crystal; symmetry; system; theory; remark; result; experiment
rs-AlN with 8.33 cation% In and 8.33 cation% Lu; -; cell and ions relaxed to zero stress, single Al40In4Lu4N48 SQS cell; PBEsol; not checked against measurements; a lattice parameter 4.182 Å; -
polar Pca2₁ phase of ZrO2 with 6.25 cat.% Sc and H on 3.12% of anion sites; -; cell and ions relaxed to zero stress, single Zr30Sc2O62H2 SQS cell; HSE06; not checked against measurements; "a lattice parameter 5.257 Å; lattice parameter b 5.053 Å; c-axis length 5.085 Å"; -
180° domain wall on (010) in polar orthorhombic (Pca21) Hf0.833La0.083Ta0.083O2; -; tetragonal distortion of equal sign in both domains, polar layers at the same height, 1 random configuration, cell size 216 sites; r²SCAN+rVV10; -; "single-domain lattice constant a 5.269 Å; lattice constant b (of a single domain) 5.062 Å; unit-cell edge c of a single domain 5.092 Å"; -
(Sr, Zr) co-substituted perovskite BaTiO3 (2 Sr on Ba sites and 2 Zr on Ti sites per 8 formula units); -; stress-free SQS, one configuration, sp. gr. Cm, pseudocubic c ≥ b ≥ a; LDA; "not checked against measurements; its symmetry isn't settled"; "unit cell parameter a 3.966 Å; b 3.966 Å; cell length c 4.039 Å; cell volume per formula unit 63.54 Å^3; mean octahedron–anion–octahedron bond angle 173.2 °; largest deviation of α, β or γ from 90° 0.2 °"; -
planar-constrained hexagonal h-ZnO with 8.33% of the cations replaced by Be; -; epitaxially strained to the (0001) plane of the wurtzite phase at 0% biaxial strain, single Zn44Be4O48 SQS; r2SCAN; not checked against measurements; "a lattice parameter 3.188 Å; c-axis length 4.977 Å"; -
rs-AlN with 4.17 cation% Ga and 4.17 cation% Lu; -; cell and ions relaxed to zero stress, single Al44Ga2Lu2N48 SQS cell; r²SCAN+rVV10; not checked against measurements; a lattice parameter 4.083 Å; -
orthorhombic Nb7B4C4; #71; c > b > a; r2SCAN; -; "unit-cell parameter a 3.148 Å; b 3.225 Å; unit cell dimension c 32.300 Å"; a = 3.154, b = 3.217, c = 32.261 Å (diffraction, on the paper's own axes)
orthorhombic palladium monosilicide; #62; MnP-type, b < a < c; r2SCAN; -; "unit-cell parameter a 5.580 Å; b 3.454 Å; unit cell dimension c 6.128 Å"; a = 5.599, b = 3.381, c = 6.133 Å (diffraction, on the paper's own axes)